Computed values

GGA-PBEsol run on BiSbTeSe2 (R3m) finished: clamped-ion dielectric permittivity ε(∞) = 31.2; vs measured: BiSbTeSe2 (alloy, R-3m): electronic permittivity 35 (in the basal plane, infrared reflectance and interference fringes)
PBE0 run on NiWO4 (P2/c) finished: clamped-ion dielectric permittivity ε(∞) = 4.83
PBE0 run on rhombohedral KIO3 finished: clamped-ion dielectric permittivity ε(∞) = 3.02
revPBE run on zinc-blende AlP (F-43m) finished: clamped-ion dielectric permittivity ε(∞) = 8.01; vs measured: electronic permittivity 7.54
B3LYP run on (NH4)6Sb4(SO4)3F12 (P3) (remark: it relaxed far from the starting structure) finished: clamped-ion dielectric permittivity ε(∞) = 2.32
B3LYP run on monazite SmPO4 finished: clamped-ion dielectric permittivity ε(∞) = 3.14
B3LYP run on rock-salt CaSe finished: clamped-ion dielectric permittivity ε(∞) = 4.85; vs measured: electronic permittivity 5.1 (rock-salt)
HSE06 hybrid DFT run on LiYbW2O8 (P2/c), on the HSE06+D3 structure finished: clamped-ion dielectric permittivity ε(∞) = 3.95
BLYP run on scheelite-type CaWO4 finished: clamped-ion dielectric permittivity ε(∞) = 3.63; vs measured: electronic permittivity 3.75 (scheelite, along c)
HSE06 hybrid DFT run on BaLa2ZnO5 (I4/mcm) finished: clamped-ion dielectric permittivity ε(∞) = 4.16
revPBE run on Li2TiGeO5 (P4/nmm) finished: clamped-ion dielectric permittivity ε(∞) = 3.61
HSE06+D3 run on KCl finished: clamped-ion dielectric permittivity ε(∞) = 2.26; vs measured: electronic permittivity 2.1 (table mostly at 300 K)
BLYP run on pyrite FeS2 (Pa-3) finished: clamped-ion dielectric permittivity ε(∞) = 20.1; vs measured: electronic permittivity 21.32 (infrared reflectivity oscillator fit)
r²SCAN with independent particles and r²SCAN's gap run on PbF2 (Fm-3m), on the r2SCAN structure finished: clamped-ion dielectric permittivity ε(∞) = 3.44; vs measured: electronic permittivity 2.9 (fluorite, approximate value)
DFT-LDA run on CaGa2O4 (Pna21) finished: clamped-ion dielectric permittivity ε(∞) = 3.59
B3LYP run on 1T-ZrS2 (P-3m1) (remark: it relaxed far from the starting structure) finished: clamped-ion dielectric permittivity ε(∞) = 4.53; vs measured: electronic permittivity 9.23 (in the basal plane, infrared reflectivity)